Computed values

According to DFT (PBEsol), YScBN3 (Imm2) has a V/N of 12 A^3/atom.
According to MACE-MPA-0 (machine-learned potential), Zn4S2SeTe (Pmm2, orthorhombic) (biaxial ε∥ = -3%, (010) plane) has a V/N of 22 A^3/atom.
According to DFT-LDA, SnPbSbH (Amm2, orthorhombic) has a V/N of 22 A^3/atom.
According to DFT (PBEsol), L11 PtCu (R-3m, rhombohedral) has a V/N of 13 A^3/atom.
At the SCAN level, CsCl-type PdMn (remark: not the ground state) shows a V/N of 15 A^3/atom. Measurements on PdMn (Pm-3m) find a volume of 15.63 Å³/atom (diffraction).
At the PET-MAD-S 1.6+D3(BJ) (machine-learned potential) level, indium gallium selenide (InGaSe2) (Pm, monoclinic) shows a V/N of 27 A^3/atom.
According to SevenNet-l3i5+D3(BJ) (machine-learned potential), cadmium zinc oxide (CdZn3O4) (Amm2, orthorhombic) (biaxial ε∥ = +1.5%, (001) plane) has a V/N of 13 A^3/atom.
According to DFT-LDA, MgGeO2 (C2/m, monoclinic) (pressure: 3 GPa) has a V/N of 11 A^3/atom.
According to SevenNet-0 (machine-learned potential), zirconium platinum silicide (ZrPtSi) (P42/mmc, tetragonal) has a V/N of 20 A^3/atom. In the lab, ZrPtSi (Pnma) shows a volume of 16.17 Å³/atom (295 K, diffraction).
According to DFT (PBEsol), YAlN2 (P3m1) has a V/N of 14 A^3/atom.
At the PET-MAD-S 1.6 (machine-learned potential) level, intermetallic Ag3Cu3Bi2 (Pmm2, orthorhombic) (biaxial ε∥ = -1.5%, (001) plane) shows a V/N of 18 A^3/atom.
At the DFT (PBEsol) level, scandium lead bismuth oxide (ScPb2BiO6) (P4/mmm, tetragonal) shows a V/N of 14 A^3/atom.
According to DFT (PBE), barium tin hafnium oxide (BaSnHf2O6) (Amm2, orthorhombic) has a V/N of 15 A^3/atom.
According to rev-vdW-DF2, WReS4 (P-6m2) has a V/N of 18 A^3/atom.
At the PET-OMat-S (machine-learned potential) level, K2TaNbO6 (P4/mmm) shows a V/N of 13 A^3/atom.
At the DFT (PBEsol) level, LiBSe2 (Cm, monoclinic) (pressure: 5 GPa) shows a V/N of 17 A^3/atom.
At the DFT (PBEsol) level, GeSi3O8 (P2/m, monoclinic) (biaxial ε∥ = -1%, (010) plane) shows a V/N of 8 A^3/atom.
According to Tersoff (force field), Ge3Si (R-3m, rhombohedral) (biaxial ε∥ = +2%, (0001) plane) has a V/N of 23 A^3/atom.
At the DFT (r2SCAN) level, intermetallic La5Pb3 (P63/mcm, hexagonal) (biaxial ε∥ = +2.4%, (0001) plane) shows a V/N of 36 A^3/atom.
At the DFT (PBEsol) level, 2H-copper scandium oxide (P63/mmc, hexagonal) shows a V/N of 13 A^3/atom. In experiments on it, the volume is 12.74 Å³/atom (290 K, diffraction).
According to DFT (PBE), copper gallium silicide (CuGaSi) (P4/nmm, tetragonal) has a V/N of 16 A^3/atom.
At the PET-OMAD-S (machine-learned potential) level, zinc silicon nitride (R3m, rhombohedral) shows a V/N of 10 A^3/atom.
At the PET-MAD-S 1.6 (machine-learned potential) level, Ga2InBP4 (P3m1, trigonal) (P3m1 ordered phase, 30% dissimilar pairs) shows a V/N of 19 A^3/atom.
At the PET-OMat-S (machine-learned potential) level, Cd3HgS4 (Cmmm) shows a V/N of 22 A^3/atom.